Computed values

DFT (r2SCAN) run on Mg2SSe [P-4m2], Br-on-Se substitution, 1 out of 8 finished: a = 4.115 Å, unit-cell parameter c = 5.816 Å, ⟨d⟩ from the doped site to its 4 NNs = 2.809 Å, atomic volume change ΔΩ/Ω0 = 1.251 %
DFT (PBEsol) run on RuCoNi [P3m1] finished: a = 2.557 Å, unit-cell parameter c = 6.112 Å, crystallographic density Dx = 10.50 g cm⁻³, avg. NN distance rNN = 2.481 Å, shortest nearest-neighbor distance = 2.467 Å
DFT (PBEsol) run on Fe4HfY [F-43m] finished: a = 7.027 Å
PBE+D3(BJ) run on BiTeCl (bismuth tellurochloride) [P6_3mc], Se-on-Cl substitution, 1 out of 8 finished: a = 4.232 Å, unit-cell parameter c = 12.43 Å, ⟨d⟩ from the doped site to its 3 NNs = 2.952 Å, atomic volume change ΔΩ/Ω0 = -0.799 %
DFT (r2SCAN) run on MoTaC2 [P-6m2] finished: a = 2.972 Å, unit-cell parameter c = 5.693 Å
DFT (PBE) run on InAs [I-4m2], S substituting for As, under -1% of biaxial strain in the (001) plane, 25% S finished: a = 4.322 Å, unit-cell parameter c = 6.361 Å, ⟨d⟩ from the doped site to its 4 NNs = 2.681 Å, atomic volume change ΔΩ/Ω0 = 1.413 %
DFT (PBEsol) run on SnGe4Si [P3m1] finished: a = 4.090 Å, unit-cell parameter c = 10.04 Å, crystallographic density Dx = 4.991 g cm⁻³, avg. NN distance rNN = 2.466 Å, minimum interatomic distance excluding H atoms = 2.411 Å
DFT (r2SCAN) run on zinc-blende germanium carbide, B-on-C substitution, 1 out of 16 finished: a = 4.588 Å, ⟨d⟩ from the doped site to its 4 NNs = 2.009 Å, atomic volume change ΔΩ/Ω0 = 1.102 %
DFT (PBE) run on Hg2ZnS2Se [P3m1] finished: a = 4.153 Å, unit-cell parameter c = 10.35 Å, crystallographic density Dx = 6.552 g cm⁻³, avg. NN distance rNN = 2.496 Å, shortest nearest-neighbor distance = 2.342 Å
DFT (PBE) run on NbHfCN [R3m], Mo-on-Nb substitution, 1 out of 7 finished: a = 3.187 Å, unit-cell parameter c = 15.70 Å, ⟨d⟩ from the doped site to its 6 NNs = 2.259 Å, atomic volume change ΔΩ/Ω0 = -0.478 %
DFT (r2SCAN) run on SnSi2Ge3 [P3m1] finished: a = 4.053 Å, unit-cell parameter c = 9.975 Å, crystallographic density Dx = 4.596 g cm⁻³, avg. NN distance rNN = 2.433 Å, minimum interatomic distance excluding H atoms = 2.383 Å
DFT (PBEsol) run on GaIn2P3 [P3m1], Mg-on-In substitution (site 2 of 2), 1 out of 8 finished: a = 4.027 Å, unit-cell parameter c = 9.996 Å, ⟨d⟩ from the doped site to its 4 NNs = 2.488 Å, atomic volume change ΔΩ/Ω0 = -0.689 %
DFT (PBEsol) run on MoNbN2 [P-6m2] finished: a = 2.932 Å, unit-cell parameter c = 5.447 Å, crystallographic density Dx = 8.881 g cm⁻³, avg. NN distance rNN = 2.165 Å, shortest nearest-neighbor distance = 2.157 Å
DFT (PBE) run on Cu2SrSb2 [P4/nmm] finished: a = 4.587 Å, unit-cell parameter c = 10.87 Å [lab value: a = 4.516, c = 10.901 Å (CaBe2Ge2-type tetragonal, 300 K, powder XRD)]
PBE+D3(BJ) run on Mo4SSe7 [P3m1], Cl substituting for Se (site 7 of 7), 1 in 21 finished: a = 3.253 Å, unit-cell parameter c = 25.17 Å, ⟨d⟩ from the doped site to its 3 NNs = 2.478 Å, atomic volume change ΔΩ/Ω0 = -0.693 %
DFT (PBE) run on Zr2Ag [I4/mmm] finished: a = 3.263 Å, unit-cell parameter c = 12.10 Å, crystallographic density Dx = 7.480 g cm⁻³, avg. NN distance rNN = 3.040 Å, shortest nearest-neighbor distance = 3.040 Å [lab value: a = 3.246, c = 12.004 Å (MoSi2 type)]
DFT (r2SCAN) run on alpha-GeTe [R3m] finished: a = 4.187 Å, unit-cell parameter c = 11.03 Å [lab value: a = 4.16, c = 10.677 Å (powder XRD)]
DFT (PBE) run on WTaSi2C4 [P3m1] finished: a = 3.177 Å, unit-cell parameter c = 11.05 Å
DFT (PBE) run on ZnTe (zinc telluride), Cl-on-Te substitution, 1 out of 16 finished: a = 6.191 Å, ⟨d⟩ from the doped site to its 4 NNs = 2.757 Å, atomic volume change ΔΩ/Ω0 = 0.574 %
DFT (PBE) run on CrNbP [Pnma], Zr-on-Nb substitution, x_Zr = 12.5% (remark: doubtful: the cells may differ in a second way, such as a distortion that only some of them made, so their differences needn't come from the stated change) finished: a = 6.310 Å, b-axis lattice constant = 3.524 Å, unit-cell parameter c = 7.419 Å, atomic volume change ΔΩ/Ω0 = 0.846 %
DFT (PBE) run on VTaC [P3m1], N-on-C substitution, 1 out of 9 finished: a = 3.023 Å, unit-cell parameter c = 4.732 Å, ⟨d⟩ from the doped site to its 6 NNs = 2.112 Å, atomic volume change ΔΩ/Ω0 = -0.415 %
DFT (PBE) run on diamond-cubic Ge [Fd-3m], P substituting for Ge, 1.85% P finished: a = 5.768 Å, ⟨d⟩ from the doped site to its 4 NNs = 2.472 Å, atomic volume change ΔΩ/Ω0 = 0.387 %
DFT (r2SCAN) run on NbAg3Se4 [P-43m] finished: a = 6.197 Å
DFT (PBEsol) run on Zn3MgO4 [P-4m2] finished: a = 3.233 Å, unit-cell parameter c = 9.026 Å